Computed values

Formula	Space group	Case	expt.	Theory	Result
Ni3Sb2Se2	R-3m	-	-	r²SCAN	mass density 7.26 g/cc; energy above the convex hull of competing phases 37 meV per atom; E_coh 3.71 eV/atom; total density of states (TDOS) at EF 0.29 per eV per atom
KPd2Ag	R-3m	-	-	r²SCAN	total magnetic moment per atom 0.0 μB/atom
LiScO2	I41/amd	-	-	r²SCAN	heat of formation -3.3 eV/atom
NbCu2P2	P-3m1	-	-	r²SCAN	heat of formation -0.4 eV/atom
La2OsRhGe2	P-4m2	-	-	r²SCAN	atomic volume 22 A^3/atom
YOBr	Pmmn	-	-	r²SCAN	r2SCAN high-frequency relative permittivity 3.24
LaAuAl	Pnma	-	-	r²SCAN	total magnetic moment per atom 0.0 μB/atom
MgCd2I6	P-31m	-	-	DD-RSH-CAM with spin-orbit coupling	computed bandgap energy 4.1 eV
ordered Mg0.5Zn0.5Pt	P4/mmm	(110) facet	-	PET-MAD, on a structure that it relaxed and DFT didn't	E_ads(C) (MLIP relaxation and energy) 2.29 eV; MLIP adsorption energy of CH3 (MLIP-relaxed structure) 0.45 eV; adsorption energy difference E_ads(C) − E_ads(CH3) from MLIP relaxations 1.83 eV
Ra3ClF5	R3m	-	-	r²SCAN	atomic volume 23 A^3/atom
SiGeO4 in the Theta-1 (TON) structure with 0 CF2 groups at bridging sites	-	-	-	PBE perturbation theory	refractive index 1.509
NiPd2As2	Ibam	(010) facet	-	RPBE	E_ads(Cl) from RPBE -0.07 eV
BaCaMgGe2	Amm2	-	-	r²SCAN	total magnetic moment per atom 0.0 μB/atom
NaInO2	R-3m	-	band gap 3.9 eV (powder)	HSE	computed smallest direct gap 3.69 eV
RaBeSe2	P21/c	(010) facet	-	r²SCAN+rVV10	valence band maximum below the vacuum level 5.0 eV
CsLuO2	P63/mmc	-	-	r²SCAN+rVV10	heat of formation -3.0 eV/atom
NbOsP	Pnma	-	-	r²SCAN	total magnetic moment per atom 0.0 μB/atom
BeTiN2	P-3m1	-	-	HSE	computed smallest direct gap 3.89 eV
Ca4Cu2ZnSi3	P21/m	-	-	r²SCAN	maximum atomic magnetic moment μ_max 0.04 μ_B; magnetisation μ0M 0.02 T; absolute value of the spin polarization at EF 23 %
BaNiTeO6	P312	-	-	HSE	computed bandgap energy 3.2 eV
FeAl2	Fm-3m	-	-	r²SCAN	mass density 3.75 g/cc; E_coh 3.89 eV/atom; total density of states (TDOS) at EF 0.563 per eV per atom
CoSn2TaS8	Pm	-	-	r²SCAN+rVV10	heat of formation -0.7 eV/atom
layer of AlInAs2 on +0.25%-strained GaInAs2, starting with the cation plane	-	-	-	GGA-PBEsol	magnitude of the barrier-layer strain εb 0.122 %
TaTc	Pm-3m	-	volume 15.96 Å³/atom (diffraction)	r²SCAN+rVV10	atomic volume 16 A^3/atom
UAl2	P63/mmc	-	-	r²SCAN	maximum atomic magnetic moment μ_max 1.91 μ_B; magnetisation μ0M 0.00 T; absolute value of the spin polarization at EF 0.0 %; ferromagnetic stabilization energy relative to the lowest competing magnetic order -47.7 meV per magnetic atom
Hf9Pb4C6	R-3m	-	-	r²SCAN+rVV10	heat of formation -0.8 eV/atom
30 nm of Ge with 4×10²⁰ cm⁻³ Ga on 1×10¹⁷ cm⁻³ P, after 600 s at 550 °C	-	-	-	r²SCAN solubilities by mass action, with pair-diffusion equations	active dopant conc. (surface) 37.9 10¹⁹ cm⁻³
LaIrSb	Pnma	-	-	r²SCAN	atomic volume 23 A^3/atom
Hf2Pb	P4/nmm	(001) facet	-	r²SCAN+rVV10	work function 4.8 eV
crystal of BAs with beryllium doping of 10^18.2 per cm³, thermally annealed at 575 °C following 825 °C growth at anion share 1 under hydrogen at 10^−3.5 bar	-	-	-	VASP (PBEsol)	decimal logarithm of the hole number density per cubic centimetre 18.06; acceptor ionisation energy 0.0454 eV; dopant supersaturation -0.568 eV
Cu2GeI4	C2/m	-	-	optB86b-vdW	total magnetic moment per atom 0.0 μB/atom
La2RuIr	I4/mmm	-	-	r²SCAN+rVV10	atomic volume 22 A^3/atom